Simulation summary

[r2SCAN+rVV10] Li2Mg12ScAlO16 [Pmmm]: shear modulus = 127 GPa, Young's modulus = 303 GPa
[DFT (r2SCAN)] Sn₃Ge₅Si₂O₂₀ [P2]: bulk modulus = 246 GPa
[r2SCAN+rVV10] HgZnO₂ [I4̄m2]: magnetic moment = 0.0 μB/atom
[hybrid DFT (HSE06)] CuSbTe₂ [R3̄m]: calculated least direct gap = 0.70 eV
[DFT (r2SCAN)] CaBi₅ [P3̄m1]: volume = 31 Å³/atom
[DFT (r2SCAN)] KLuMg₆Se₂S₆ [P3̄m1]: volume = 24 Å³/atom
[DFT (r2SCAN)] Co₂Al₄O₉ [P3̄]: shear modulus = 166 GPa, Young's modulus = 411 GPa
[a thermal average over PBEsol's bands (fitted to HSE06's, with spin-orbit coupling)] ZnBe₃Se₄ [Pmm2], carriers: holes: holes' conductivity mass on HSE06's bands = 0.568 mₑ
[DFT (r2SCAN)] ScRh₂In [P6₃/mmc], (112̄0) surface plane: surface energy = 1.4 J/m2
[Boltzmann equation in PET-MAD, on a structure that the potential relaxed and DFT didn't] phenakite (Be₂SiO₄), temperature: 300: share of the lattice thermal conductivity that is tunnelling between modes at 300 K by the Boltzmann equation in a learned potential = 1.40 %, share of the heat-carrying phonons' scattering that is by four-phonon collisions at 300 K by the Boltzmann equation in a learned potential = 3.0 %, free path beyond which half of the heat is carried at 300 K by the Boltzmann equation in a learned potential = 177.6 nm, lattice thermal conductivity along a at 300 K by the Boltzmann equation in a learned potential = 49.70 W/(m K), lattice thermal conductivity along b at 300 K by the Boltzmann equation in a learned potential = 49.70 W/(m K), lattice thermal conductivity along c at 300 K by the Boltzmann equation in a learned potential = 79.62 W/(m K)
[DFT (r2SCAN)] ZnAu₂SiTe₄ [I4̄]: density = 7.14 g/cm³, energy above competing phases = 67 meV/atom, cohesive energy = 2.91 eV/atom
[hybrid DFT (HSE06)] HfZrBr8 [C2]: calculated band gap = 3.4 eV
[r2SCAN+rVV10] BaB₂Se₆ [Cmce]: formation energy = -0.7 eV/atom
[hybrid DFT (HSE06)] RbCa2Y3In2Te8 [C2/m]: calculated band gap = 1.1 eV
[phonons alone in r2SCAN, at 300 K] BaNbO₃ [P6₃/mmc]: mean free path of electrons at 300 K in r2SCAN, with any correction for spin-orbit coupling = 7.2 nm, phonon-limited resistivity at 300 K in r2SCAN, with any correction for spin-orbit coupling = 52.47 μΩ cm
[DFT (r2SCAN)] ZnTe [F-43m]: volume = 29 Å³/atom [observed: volume 28.22 Å³/atom (diffraction)]